First-principles data

GGA-PBEsol run on BAl3As4 (space group Amm2, No. 38), (100)-plane biaxial strain: +3% finished: lattice constant a = 3.787 Å, lattice constant b = 7.980 Å, lattice constant c = 11.34 Å, density = 3.793 g/cm³, mean distance to the nearest neighbour = 2.312 Å, shortest distance from B to its first shell of neighbours = 2.200 Å
GGA-PBE run on MnNi2Ge2 (space group Cmcm) finished: lattice constant a = 4.100 Å, lattice constant b = 6.991 Å, lattice constant c = 9.926 Å, density = 7.415 g/cm³, mean distance to the nearest neighbour = 2.402 Å, shortest distance from Ni to its first shell of neighbours = 2.338 Å
GGA-PBEsol run on Zr4Al2CN (space group P-3m1) finished: lattice constant a = 3.263 Å, lattice constant c = 14.36 Å, density = 5.579 g/cm³, mean distance to the nearest neighbour = 2.444 Å
GGA-PBEsol run on ordered Hf0.25Zr0.5Ti0.25O2 (space group C222, No. 21), uniaxially strained by +1.6% along [001] finished: lattice constant a = 5.512 Å, lattice constant b = 10.34 Å, lattice constant c = 5.654 Å, density = 5.533 g/cm³, mean distance to the nearest neighbour = 2.008 Å, shortest distance from Zr to its first shell of neighbours = 2.036 Å
rVV10 run on ordered Sn0.5Ge0.5SSe (space group P3m1, No. 156) finished: lattice constant a = 3.722 Å, lattice constant c = 11.83 Å, density = 4.838 g/cm³, mean distance to the nearest neighbour = 2.617 Å
GGA-PBE run on AuReO4 (space group I41/a) (remark: doubtful) finished: lattice constant a = 5.881 Å, mean distance from the Au site to its 8 nearest neighbours = 2.737 Å
GGA-PBE run on MgZnSSe (space group P3m1), -1.5% biaxial strain in the (0001) plane finished: lattice constant a = 3.973 Å, lattice constant c = 6.708 Å, density = 3.635 g/cm³, mean distance to the nearest neighbour = 2.440 Å, shortest distance from Se to its first shell of neighbours = 2.473 Å, longest distance from Se to its first shell of neighbours = 2.513 Å
DFT-LDA run on ZrTi3O8 (space group C2/m) finished: lattice constant a = 9.194 Å, lattice constant b = 6.018 Å, lattice constant c = 4.631 Å, density = 4.703 g/cm³, mean distance to the nearest neighbour = 1.947 Å, β of the conventional cell = 90.50 °
r²SCAN run on ordered CoGe0.5Si0.5 (space group P2_1, No. 4) finished: lattice constant a = 4.477 Å, lattice constant b = 4.478 Å, lattice constant c = 4.490 Å, density = 8.065 g/cm³, mean distance to the nearest neighbour = 2.319 Å, β of the conventional cell = 90.55 °
GGA-PBEsol run on Sc3InN4 (space group R-3m) finished: lattice constant a = 3.202 Å, lattice constant c = 31.04 Å, density = 5.527 g/cm³, mean distance to the nearest neighbour = 2.243 Å
GGA-PBE run on Mo6Ni11C5 (space group C2/m, No. 12) finished: lattice constant a = 10.97 Å, lattice constant b = 7.656 Å, lattice constant c = 6.536 Å, β of the conventional cell = 120.8 °
DFT-LDA run on Cr3Co3Ir2 (space group P-6m2, No. 187) finished: lattice constant a = 5.075 Å, lattice constant c = 4.014 Å, density = 13.30 g/cm³, mean distance to the nearest neighbour = 2.460 Å, shortest distance from Co to its first shell of neighbours = 2.455 Å, longest distance from Co to its first shell of neighbours = 2.606 Å
GGA-PBEsol run on ordered GaAs0.75P0.25 (space group P-43m, No. 215) finished: lattice constant a = 5.606 Å, density = 5.040 g/cm³, mean distance to the nearest neighbour = 2.405 Å
GGA-PBE run on ordered Sc0.8In0.2N (space group R-3m, No. 166), (10-10)-plane biaxial strain: -0.75% finished: lattice constant a = 3.234 Å, lattice constant c = 38.98 Å, density = 5.175 g/cm³, mean distance to the nearest neighbour = 2.255 Å, shortest distance from N to its first shell of neighbours = 2.234 Å, longest distance from N to its first shell of neighbours = 2.331 Å
GGA-PBE run on rutile magnesium fluoride (space group P4_2/mnm, No. 136), uniaxially strained by +0.8% along [110] finished: lattice constant a = 4.703 Å, lattice constant c = 3.077 Å, density = 3.040 g/cm³, mean distance to the nearest neighbour = 2.015 Å, shortest distance from Mg to its first shell of neighbours = 2.010 Å, longest distance from Mg to its first shell of neighbours = 2.026 Å; vs measured: unstrained MgF2 (sellaite, P42/mnm): density = 3.148 g/cm³ (artificial material); unstrained MgF2 (tP6, P42/mnm): a = 4.62 Å
r²SCAN run on barium zinc fluoride (BaZnF4) (space group Cmc2_1, No. 36), uniaxially strained by +1% along [100] finished: lattice constant a = 4.255 Å, lattice constant b = 14.46 Å, lattice constant c = 5.783 Å, density = 5.203 g/cm³, mean distance to the nearest neighbour = 2.108 Å, shortest distance from Ba to its first shell of neighbours = 2.640 Å; vs measured: BaZnF4 (Cmc21): a = 4.197, b = 14.546, c = 5.839 Å (295 K, diffraction, on the paper's own axes)